[rigid-ion Morse (force field)] Co2SiO4 (space group Fd-3m): atomic volume = 9.7 Å3/atom; vs experiment: Co2SiO4 (Pnma): volume 10.57 Å³/atom (diffraction)
[DFT-PBEsol] Ba2TiSnO6 (space group P4/mmm), at 5 GPa: atomic volume = 12.9 Å3/atom
[PBE+D3(BJ)] monoclinic Mo2SSe2Te (space group P2_1/m, monoclinic), +1.2% biaxial strain in the (001) plane: atomic volume = 21.0 Å3/atom
[DFT-PBEsol] rhombohedral Al3Ga3WO12 (space group R3, rhombohedral), at 3 GPa: atomic volume = 9.4 Å3/atom
[DFT-PBE] orthorhombic Fe2CoPt3Ni2 (space group Pmm2, orthorhombic): atomic volume = 13.1 Å3/atom
[TPSS] trigonal SnGe5 (space group P3m1, trigonal): atomic volume = 25.7 Å3/atom
[DFT (r2SCAN)] rhombohedral BaTiO3 (space group R3m): atomic volume = 13.1 Å3/atom; vs experiment: volume 12.84 Å³/atom (diffraction)
[DFT-PBEsol] orthorhombic ordered In0.6Al0.4Sb (space group Imm2, orthorhombic): atomic volume = 32.2 Å3/atom